PBE run on BaFe2S3 [Cmcm] (remark: doubtful) finished: volume = 20 Å³ per atom; vs lab value: volume = 21.70 Å³/atom (diffraction)
PBEsol run on Sr6Ca5La3 [Pm] finished: volume = 43 Å³ per atom
MACE-MPA-0+D3(BJ) (machine-learned potential) run on ordered Sc0.5In0.5N [R-3m, No. 166] finished: volume = 12 Å³ per atom
GFN1-xTB (tight binding) run on ordered Si0.5Ge0.375Sn0.125 [P3m1, No. 156] finished: volume = 24 Å³ per atom